Crystal, Space group, System, observed, Functional, Remark, Result
GaAl2BN4, Aem2, "N_{i}⁰ defect, 32 atoms per supercell", -, MS2, -, M_tot per cell 1 Bohr magnetons; highest spin magnetic moment among all atomic sites 0.497 Bohr magnetons
CoPtNi, P3m1, "Ir_{Pt} defect, 1-in-9 replacement", -, rev-vdW-DF2, -, average DOS within approximately ±0.4 eV of the Fermi level 1.248 states/eV per atom; spin polarization around the Fermi energy -62.40 %; M_tot per cell 24.58 Bohr magnetons; highest spin magnetic moment among all atomic sites 1.836 Bohr magnetons
In5Ga2N7, R3m, "Ge_{In} defect (site 5 of 5), 20% Ge doping", -, PBEsol+D3(BJ), -, calculated electronic gap between occupied and empty levels 0.000 eV
LaNbN2Cl2, R3m, "sheet, 1 layer", -, PBE+D3(BJ), doubtful, IP 6.99 eV
BiSbCr2O6, R3, -, -, MACE-MPA-0 (machine-learned potential), -, bulk modulus K 141 GPa
Cd6S3TeSe2, P31m, "(10-10)-oriented surface, 6.5-Å-thick slab", -, Stillinger-Weber (force field), -, surface energy per unit area 0.80 J m-2
Sc4C3N, Pm-3m, "neutral C vacancy, 32-atom cell, from the pure elements", -, PBEsol, doubtful, E_form -1.68 eV
L12 lanthanum tristannide, -, -, volume 27.17 Å³/atom (diffraction), PET-OMat-S (machine-learned potential), -, cell volume per atom 27.9 A^3/atom
zabuyelite (Li2CO3), C2/c, "(001) surface, 8.7 Å film", -, PBEsol, -, IP 5.87 eV
W3GeSi5, Fmm2, -, -, PET-OMAD-S (machine-learned potential), -, lowest Γ-point phonon frequency excluding acoustic modes (imaginary reported as negative) 133.3 cm^-1
RbHgF3, Pm-3m, -, -, SevenNet-0 (machine-learned potential), -, bulk modulus K 45 GPa
ZnSnPAs, R3m, "O_{i}⁰ defect, 28 atoms per supercell", -, PBE, -, maximum host-atom displacement Δr_max 0.545 Å
In3AsSb2, P3m1, -, -, PBEsol, -, unit cell dimension a 4.512 Å; c-axis lattice parameter 11.05 Å
NdNi2Si2, I4/mmm, -, -, PBEsol, -, calculated VBM–CBM gap 0.00 eV
Sn2CGe, R3m, "(11-20) surface, 5.9 Å film", -, PBEsol, -, calculated VBM–CBM gap 0.17 eV
BN (boron nitride), Fmm2, -, "BN (hexagonal, P63/mmc): band gap 6.4 eV (approximate)", GLLB-SC, -, calculated VBM–CBM gap 6.02 eV